[MACE-MPA-0 (machine-learned potential)] ordered YAs0.5Sb0.5 (P3m1), at 3 GPa: atomic volume = 26.6 A^3/atom
[HSE06+D3(BJ)] C5H13N3O3 (P-1), +1% biaxial strain in the (001) plane: calculated band gap Eg = 5.74 eV
[optB88-vdW] thallium nickel gallium fluoride TlNiGaF6 (P312): calculated band gap Eg = 1.62 eV
[PBEsol] Ta-W-Co compound Ta2WCo9 (R3m), +1% biaxial strain in the (10-10) plane: density of states N(E) averaged over approximately EF ± 0.4 eV = 0.998 states/eV per atom, ΔE vs. the undeformed cell = 3.701 meV atom⁻¹, average in-plane stress (tensile positive) = 5.243 GPa
[PBEsol] Ti-Ni compound TiNi3 (Pmmn) (remark: without LO-TO splitting): highest Γ-point phonon frequency = 292 cm⁻¹
[SOGGA] Y-Hf-Ni compound YHfNi2 (P4/mmm): elastic stiffness constant C13 = 90.57 GPa, elastic stiffness constant C33 = 179.7 GPa, elastic stiffness constant C44 = 32.77 GPa, Poisson's ratio (Hill) = 0.345, longitudinal wave speed cL in a polycrystal = 4.304 km/s, aggregate shear-wave velocity VS = 2.091 km/s
[r²SCAN] potassium rhodium selenide KRhSe2 (R-3m), +2% uniaxial strain along [0001], other dimensions held: conduction-band effective mass = 0.33 m_0
[r2SCAN+D3(BJ)] SiSeS (Pbcm), Pbcm order with 67% unlike pairs: atomic volume = 26.1 A^3/atom
[r2SCAN+rVV10] CsCl-type GaCo, -1.5% biaxial strain in the (111) plane: density of states N(E) averaged over approximately EF ± 0.2 eV = 0.590 states/eV per atom, Fermi velocity averaged over the Fermi surface = 2.712 10⁵ m/s, ΔE vs. the undeformed cell = 6.838 meV atom⁻¹, average in-plane stress (tensile positive) = -6.622 GPa
[r²SCAN] Cr-Ir compound Cr3Ir (Pm-3n), +3% biaxial strain in the (001) plane: atomic volume = 12.6 A^3/atom [observed: unstrained Cr3Ir (Pm-3n): volume = 12.71 Å³/atom (diffraction)]
[HSE06] Al2SSeTe (Cm): ΔEf = -0.87 eV per atom
[GLLB-SC] PbSnCaSrTe4 (P2/m), +3% uniaxial strain along [010], other dimensions held: calculated band gap Eg = 2.15 eV
[r²SCAN] Sc4PAsBi2 (P2/m), P2/m order with 46% unlike pairs: lattice constant a = 6.898 Å, unit cell dimension b = 3.985 Å, lattice parameter c = 7.123 Å, D_calc = 6.307 g/cm3, mean distance to the closest neighbouring atom = 2.783 Å
[r²SCAN] Ag-Mg-Tl compound Ag4Mg5Tl (P4/mmm), +4.5% biaxial strain in the (001) plane, other dimensions held: mean distance to the closest neighbouring atom = 2.970 Å, smallest first-neighbour distance of magnesium = 2.924 Å, longest center-to-vertex distance in the Mg coordination polyhedron = 3.439 Å
[PBEsol] SrRu2Ge2 (I4/mmm): atomic volume = 18.7 A^3/atom
[HSE06] Ta5VRhNi (Pmm2): atomic volume = 16.0 A^3/atom
[SOGGA] Ni-Ag-Sn compound Ni2AgSn (Amm2): density of states N(E) averaged over approximately EF ± 0.2 eV = 0.672 states/eV per atom
[PBEsol+DMFT] SrCu2PF8 (P-1): largest persistent d-electron local moment in the paramagnet = 0.009 μ_B, instantaneous d-shell moment (maximum over sites) = 0.236 μ_B, m*/m_band = 1.001
[LDA] CaKPO4 (P21/c): conduction-band effective mass = 0.56 m_0
[HSE06@PBE] ordered Ga0.5Al0.5Se0.75S0.25 (P3m1), at 1 GPa: calculated band gap Eg = 1.62 eV
[HSE06] titanium tin carbide Ti3SnC (Pm-3m), on the lattice of Ti3AlC: calculated band gap Eg = 0.00 eV
[HSE06] manganese rhodium chloride MnRhCl6 (C2), spins parallel: magnetic moment = 0.50 μB per atom
[PBEsol] Hf-Al-Ga compound HfAlGa2 (P4/mmm) (remark: without LO-TO splitting): highest Γ-point phonon frequency = 281 cm⁻¹
[MS-PBEl] FeS (P63/mmc) (remark: doubtful): Fermi velocity averaged over the Fermi surface = 2.484 10⁵ m/s